DFT results

Compound & Space group & Case & expt. & Functional & Remark & Result \\
\hline
IrRbS$_{2}$ & R3m & - & - & PET-OMAD-S (machine-learned potential) & - & formation energy from the elements -0.75 eV atom⁻¹ \\
SnZrHfS$_{6}$ & P312 & with the lattice vectors of HfZrSnSe$_{6}$ & - & rVV10 & - & softest optical mode frequency at q = 0 (negative if unstable) 20.08 cm⁻¹ \\
V$_{3}$S$_{2}$Se$_{4}$ & P-3m1 & - & - & HSE06+D3(BJ) & - & net magnetic moment μ 0.35 μ_B/atom \\
AuBa$_{2}$P & R3m & - & - & MS2 & doubtful & hole conductivity effective mass (directional harmonic mean) 5.199 mₑ \\
MgBa$_{2}$H$_{6}$ & P-3m1 & - & - & HSE06 & - & calculated E$_{gap}$ 3.89 eV \\
Ga$_{3}$GdO$_{6}$ & C2/m & - & - & r2SCAN & - & formation energy from the elements -2.40 eV atom⁻¹ \\
Au$_{2}$SrBaSi$_{4}$P$_{6}$ & Pm & - & - & HSE06 & - & mean Ba–neighbor distance (7 nearest neighbors) 3.323 Å; mean Sr–neighbor distance (7 nearest neighbors) 3.284 Å \\
rhombohedral barium titanate & - & ε_[11-20] = +2.25%, uniaxial & unstrained BaTiO3 (R3m): volume 12.84 Å³/atom (diffraction) & BEEF-vdW & - & average volume per atom 13.7 Å³/atom \\